DFT results

DFT-r2SCAN run on CaZrSeO₆ (space group No. 149), -1.6% biaxial strain in the (11-20) plane finished: electron effective mass = 0.57 m₀
WC run on CoNb₆ (space group No. 139), +1.5% uniaxial strain along [001], other dimensions held finished: electronic density of states near the Fermi level (within about 0.2 eV) = 1.115 states/eV per atom
PET-OMat-S (machine-learned potential) run on MnPt₉Au₂ (space group No. 123) (remark: without LO-TO splitting) finished: highest optical phonon frequency at Γ = 197 cm-1
DFT-HSE06 run on Na₂TiN₂ (space group No. 164), on the lattice of Cu2TiN2 finished: calculated E_gap = 0.6 eV
DFT-r2SCAN run on Nb₃PdO₈ (space group No. 8) finished: crystal density = 4.666 g cm⁻³, mean nearest-neighbor separation = 1.877 Å, lattice constant a = 12.74 Å, lattice parameter b = 3.808 Å, c = 7.579 Å, conventional unit cell angle β = 96.89 °
PET-OMat-S (machine-learned potential) run on ZrVFe₃Co (space group No. 160) finished: elastic stiffness constant C44 = 47.17 GPa, highest zone-center phonon frequency of the computed cell = 354.3 cm-1, νH = 0.324, aggregate compressional wave velocity VP = 5.385 km/s, transverse acoustic velocity vT in polycrystalline form = 2.748 km/s, Debye temperature (elastic) = 386.8 K
DFT-PBEsol run on SnVF₅ (space group No. 71), no spin finished: cell volume per atom = 16 Å³ per atom
EAM (force field) run on Ag2CuAu9 (space group C2/m) finished: cell volume per atom = 16 Å³ per atom
DD-r2SCANH run on ScGaCl₆ (space group No. 5) finished: threshold energy for strong absorption (10 per micrometer) = 6.456 eV, R(589 nm) = 7.928 %, RI at 589 nm = 1.784, imaginary refractive index (589 nm) = 0.000, RI at 193 nm = 2.382, imaginary refractive index (193 nm) = 0.100
DFT-r2SCAN run on WPd₃Rh₅ (space group No. 44) finished: formation energy per atom = -0.1 eV atom⁻¹
DFT-PBEsol run on ordered Mg₀.₂₅Cd₀.₅Zn₀.₂₅Te (space group No. 160), R3m order with 20% unlike pairs finished: cell volume per atom = 32 Å³ per atom
DFT (LDA) run on bcc cobalt metal finished: cell volume per atom = 10 Å³ per atom; vs expt.: Co (Fm-3m): volume = 11.13 Å³/atom (diffraction)
DFT-HSE06 run on Pt7Ni (space group Fm-3m), -1% uniaxial strain along [111] (remark: doubtful: the cells may be in different spin or electronic states, so their differences needn't come from the stated change) finished: total energy per atom referenced to zero strain = -79.35 meV per atom, axial stress under uniaxial loading (tensile positive) = -3.620 GPa
r2SCAN+D3(BJ) run on ZrNiAs (space group Cmcm) finished: electronic density of states near the Fermi level (within about 0.2 eV) = 0.720 states/eV per atom
PET-OMat-S (machine-learned potential) run on Os5Ir (space group Amm2) (remark: without LO-TO splitting) finished: highest optical phonon frequency at Γ = 209 cm-1
MACE-MPA-0 (machine-learned potential) run on Mo₂Cr₃Fe (space group No. 166) finished: isotropic shear modulus μ (Hill approximation) = 77.92 GPa, aggregate Young's modulus Y (VRH) = 203.0 GPa, elastic stiffness constant C11 = 284.5 GPa, elastic stiffness constant C12 = 119.1 GPa, elastic stiffness constant C13 = 114.4 GPa, elastic stiffness constant C33 = 278.4 GPa